DFT results

vdW-DF-C09 gives triclinic C₂₂H₁₄ (pentacene) [P1̄, triclinic] (P = 0.5 GPa) (remark: doubtful: it relaxed to a cell whose proportions differ from the given one's by over 8%) a volume of 8.3 Å³/atom. When C22H14 (P-1) at ambient pressure is measured, the volume is 9.61 Å³/atom (103 K, diffraction).

PBEsol gives tetragonal InNi₂Cu [I4̄m2, tetragonal] a formation energy of -0.05 eV/atom.